Task: estimate the PBEsol result for Zn3P2 (space group Pn-3m).
Answer: V/N 17.7 A^3/atom
Experiment gives Zn3P2 (P42/nmc) a volume of 18.59 Å³/atom (diffraction).